Simulation summary

Sn4C3Ge in P-43m was studied in MACE-MPA-0 (machine-learned potential) (remark: without LO-TO splitting), where its maximum zone-center phonon frequency (no LO-TO splitting) equals 493 1/cm.
Re3MoO12 in Cmmm was studied in PET-OMat-S (machine-learned potential) (remark: without LO-TO splitting), where its maximum zone-center phonon frequency (no LO-TO splitting) equals 881 1/cm.
Within PBE+D3, ordered In0.5Ga0.25Al0.25Sb in Cm (remark: without LO-TO splitting) is found to have a maximum zone-center phonon frequency (no LO-TO splitting) of 306 1/cm.
Within DFT (PBEsol), ordered Sc0.5In0.5N in P3m1 (on the lattice of ScGaN2) (remark: without LO-TO splitting) is found to have a maximum zone-center phonon frequency (no LO-TO splitting) of 664 1/cm.
B2NP in R3m (+2% biaxial strain in the (0001) plane, other dimensions held) was studied in PET-MAD-S 1.6 (machine-learned potential) (remark: without LO-TO splitting), where its maximum zone-center phonon frequency (no LO-TO splitting) equals 994 1/cm.
ordered Sn1.5Ge1.5N4 in R3 was studied in DFT (PBE) (remark: without LO-TO splitting), where its maximum zone-center phonon frequency (no LO-TO splitting) equals 776 1/cm.
GaN was studied in DFT-LDA (remark: without LO-TO splitting), where its maximum zone-center phonon frequency (no LO-TO splitting) equals 720 1/cm. Measurements on GaN (P63mc) find a highest zone-centre phonon of 692 cm⁻¹ (300 K, inelastic x-ray scattering).
half-Heusler YPtBi (-1% uniaxial strain along [111]) was studied in optB88-vdW (remark: without LO-TO splitting), where its maximum zone-center phonon frequency (no LO-TO splitting) equals 157 1/cm.
Li2MgZrO4 in I-4m2 (+1.6% uniaxial strain along [001], other dimensions held) was studied in DFT (PBEsol) (remark: without LO-TO splitting), where its maximum zone-center phonon frequency (no LO-TO splitting) equals 532 1/cm.
Within r2SCAN meta-GGA, hexagonal close-packed Ir (+2% biaxial strain in the (0001) plane) (remark: without LO-TO splitting) is found to have a maximum zone-center phonon frequency (no LO-TO splitting) of 198 1/cm.
β-SiC (+3% biaxial strain in the (001) plane, other dimensions held) was studied in non-SCC DFTB (tight binding) (remark: without LO-TO splitting), where its maximum zone-center phonon frequency (no LO-TO splitting) equals 550 1/cm. Measurements on unstrained SiC (3C (zinc blende), F-43m) find a highest zone-centre phonon of 797.5 cm⁻¹ (292 K, FTIR reflectance).
Within PBE+D3(BJ), ordered In0.75Ga0.25Se in P3m1 (+1% uniaxial strain along [0001], other dimensions held) (remark: without LO-TO splitting) is found to have a maximum zone-center phonon frequency (no LO-TO splitting) of 256 1/cm.